Simulation summary

When GaN3ScY in Imm2 is calculated with optB88-vdW, the energy of formation is -1.3 eV per atom.

When Ti3Co3SiGe2 in P-62c is calculated with MACE-MPA-0 (machine-learned potential), the energy of formation is -0.7 eV per atom.

When SnSiO4 in Cmmm is calculated with r2SCAN (remark: doubtful: it includes the strain energy of another functional's geometry), the energy of formation is -2.2 eV per atom.

We ran PBE on TiSi2-type Ge2Ti and found that its energy of formation is -0.4 eV per atom.

We ran PBE on AsNi2PPr in P4/nmm and found that its energy of formation is -0.9 eV per atom.

In experiments on K2O4W (C2/m), the formation enthalpy is -1582 kJ/mol (298.15 K, assessed thermochemical value). We ran r2SCAN on K2O4W in Fd-3m (remark: doubtful: it includes the strain energy of another functional's geometry) and found that its energy of formation is -2.3 eV per atom.

We ran LAK on InN6Sc4Y in Cm (remark: doubtful: it includes the strain energy of another functional's geometry) and found that its energy of formation is -1.7 eV per atom.

We ran vdW-DF-C09 on Ca2BiTaO6 in P21/c and found that its energy of formation is -2.7 eV per atom.

When Cl2INa3 in P-3m1 is calculated with LDA, the energy of formation is -1.8 eV per atom.

We ran MACE-MPA-0 (machine-learned potential) on C4Nb2VW in Pmm2 and found that its energy of formation is -0.2 eV per atom.

We ran PET-MAD-S 1.6 (machine-learned potential) on FNbP in Cmmm and found that its energy of formation is -1.3 eV per atom.

When a sheet of SSeW is calculated with LDA (remark: doubtful: it includes the strain energy of another functional's geometry), the energy of formation is -0.8 eV per atom.